DFT results

When AgNiPO4 (Pnma) is calculated with PBE+U, the a-axis length is 8.997 Å, the lattice parameter b is 6.809 Å and the lattice parameter c is 5.193 Å. When Mg2AsI (R3m) (+1.5% biaxial strain in the (0001) plane) is calculated with PBEsol, the a-axis length is 4.486 Å, the lattice parameter c is 21.91 Å, the density ρ is 3.267 g/cm3, the mean distance to the closest neighbouring atom is 2.624 Å, the shortest I–neighbor distance in the first coordination shell is 2.957 Å and the distance from I to its farthest first-shell neighbor is 3.282 Å. When SrSnO3 (P4/mbm) ((001) plane strained biaxially by +0.8%) is calculated with PBE, the a-axis length is 5.791 Å, the lattice parameter c is 4.158 Å, the density ρ is 6.058 g/cm3, the mean distance to the closest neighbouring atom is 2.195 Å, the shortest Sr–neighbor distance in the first coordination shell is 2.635 Å and the distance from Sr to its farthest first-shell neighbor is 2.895 Å. In experiments on unstrained SrSnO3 (perovskite, Pnma), the density is 6.434 g/cm³ (from unit-cell volume). We ran PBE on MgTbCo (Pnma) and found that its a-axis length is 7.024 Å, its lattice parameter b is 3.903 Å and its lattice parameter c is 8.644 Å. When CsTlF3 (Fm-3m) is calculated with LDA, the a-axis length is 9.325 Å, the density ρ is 6.459 g/cm3, the mean distance to the closest neighbouring atom is 2.421 Å, the shortest Cs–neighbor distance in the first coordination shell is 3.302 Å and the distance from Cs to its farthest first-shell neighbor is 3.302 Å. Measurements on it find a = 9.545 Å (synchrotron powder XRD). When GeSiC2 (P-6m2) is calculated with rev-vdW-DF2, the a-axis length is 3.170 Å, the lattice parameter c is 6.924 Å, the density ρ is 3.438 g/cm3 and the mean distance to the closest neighbouring atom is 1.830 Å. We ran PBE on Cr8GeSi13 (Cm) and found that its a-axis length is 21.86 Å, its lattice parameter b is 3.173 Å, its lattice parameter c is 8.178 Å and its β angle of the conventional unit cell is 92.10 degrees. When In2TeSe (P63mc) is calculated with r2SCAN+D3(BJ), the a-axis length is 4.172 Å, the lattice parameter c is 17.42 Å, the density ρ is 5.516 g/cm3 and the mean distance to the closest neighbouring atom is 2.742 Å.